First-principles data

[r2SCAN meta-GGA] Al6WMo (P4/mmm) (remark: without LO-TO splitting): top optical phonon = 392 cm⁻¹
[PET-OMAD-S (machine-learned potential)] rock-salt RbCl (Fm-3m) (remark: without LO-TO splitting): top optical phonon = 111 cm⁻¹ [observed: RbCl (Fm-3m): highest zone-centre phonon 118 cm⁻¹ (film, far-infrared transmission)]
[DFT (PBEsol)] Ni2CaAs2 (I4/mmm) (remark: without LO-TO splitting): top optical phonon = 251 cm⁻¹
[DFT (PBEsol)] Hg2CdS3 (I-4m2) (remark: without LO-TO splitting): top optical phonon = 274 cm⁻¹
[PET-OMat-S (machine-learned potential)] BGaP2 (R3m) (remark: without LO-TO splitting): top optical phonon = 709 cm⁻¹
[DFT (PBEsol)] GaPt2Sc (Fm-3m) (remark: without LO-TO splitting): top optical phonon = 247 cm⁻¹
[PET-OMAD-S (machine-learned potential)] wurtzite InSb, B4-type starting model (remark: without LO-TO splitting): top optical phonon = 174 cm⁻¹ [observed: InSb (zincblende, F-43m): highest zone-centre phonon 179.6 cm⁻¹ (300 K, polarized micro-Raman)]
[DFT (PBEsol)] HgCdSe2 (P-4m2) (remark: without LO-TO splitting): top optical phonon = 181 cm⁻¹
[DFT (PBE)] Al2GaP2As (I-4m2) (remark: without LO-TO splitting): top optical phonon = 429 cm⁻¹
[DFT (PBEsol)] Al2Ti (P-3m1) (remark: without LO-TO splitting): top optical phonon = 299 cm⁻¹
[PET-OMAD-S (machine-learned potential)] PdCs2C2 (P-3m1) (remark: without LO-TO splitting): top optical phonon = 1821 cm⁻¹ [observed: highest zone-centre phonon 1841 cm⁻¹ (powder, Raman)]
[PET-OMAD-S (machine-learned potential)] Bi2Mg2Ca (P-3m1) (remark: without LO-TO splitting): top optical phonon = 231 cm⁻¹
[DFT (PBEsol)] CuMo (P4/mmm) (remark: without LO-TO splitting): top optical phonon = 258 cm⁻¹
[DFT (PBEsol)] beta-Cu2BaS2, +3% equibiaxial strain in (001) (remark: without LO-TO splitting): top optical phonon = 289 cm⁻¹
[PET-OMAD-S (machine-learned potential)] CuBa2O2Br (R-3m) (remark: without LO-TO splitting): top optical phonon = 640 cm⁻¹
[DFT (PBEsol)] Al3PAs2 (P3m1) (remark: without LO-TO splitting): top optical phonon = 427 cm⁻¹
[DFT (PBEsol)] B2 AuY (Pm-3m) (remark: without LO-TO splitting): top optical phonon = 104 cm⁻¹
[PET-OMAD-S (machine-learned potential)] D022 NbAl3 (I4/mmm) (remark: without LO-TO splitting): top optical phonon = 337 cm⁻¹
[DFT (PBEsol)] NaZnAs (P4/nmm), -1.5% biaxial strain in the (001) plane (remark: without LO-TO splitting): top optical phonon = 231 cm⁻¹
[DFT (PBEsol)] rhombohedral Al4C3, at a pressure of 5 GPa (remark: without LO-TO splitting): top optical phonon = 887 cm⁻¹ [observed: Al4C3 (R-3m) at ambient pressure: highest zone-centre phonon 864.4 cm⁻¹ (powder, Raman)]
[PBE+rVV10L] alpha-Mg, +1.5% equibiaxial strain in (10-10) (remark: without LO-TO splitting): top optical phonon = 242 cm⁻¹ [observed: unstrained Mg (hcp, P63/mmc): highest zone-centre phonon 7.23 THz (290 K, Γ3+ mode, from force-constant fit to measured phonon data)]
[EAM (force field)] fluorite-type PtAl2 (Fm-3m) (remark: without LO-TO splitting): top optical phonon = 245 cm⁻¹
[DFT (PBEsol)] spinel In2ZnO4 (remark: without LO-TO splitting): top optical phonon = 575 cm⁻¹
[PET-OMAD-S (machine-learned potential)] CsCl-type LaIn (Pm-3m) (remark: without LO-TO splitting): top optical phonon = 101 cm⁻¹
[r2SCAN meta-GGA] Mg2SrN2 (P-3m1) (remark: without LO-TO splitting): top optical phonon = 514 cm⁻¹
[DFT (PBEsol)] rock-salt LaSe (Fm-3m), +1.5% equibiaxial strain in (001) (remark: without LO-TO splitting): top optical phonon = 190 cm⁻¹
[DFT (PBE)] ZnMgO2 (P-6m2) (remark: without LO-TO splitting): top optical phonon = 484 cm⁻¹
[DFT (PBEsol)] delafossite CuLaO2, at a pressure of 8 GPa (remark: without LO-TO splitting): top optical phonon = 696 cm⁻¹ [observed: CuLaO2 (3-layer polytype, R-3m) at ambient pressure: highest zone-centre phonon 652 cm⁻¹ (powder, Raman)]
[PET-OMAD-S (machine-learned potential)] AlNbO4 (C2/c) (remark: without LO-TO splitting): top optical phonon = 760 cm⁻¹
[DFT (PBEsol)] L11 PtCu (R-3m), +3% biaxial strain in the (0001) plane, other dimensions held (remark: without LO-TO splitting): top optical phonon = 223 cm⁻¹
[DFT (PBEsol)] TiAg3 (P4/mmm) (remark: without LO-TO splitting): top optical phonon = 225 cm⁻¹
[DFT (PBEsol)] NbTaC (P3m1) (remark: without LO-TO splitting): top optical phonon = 650 cm⁻¹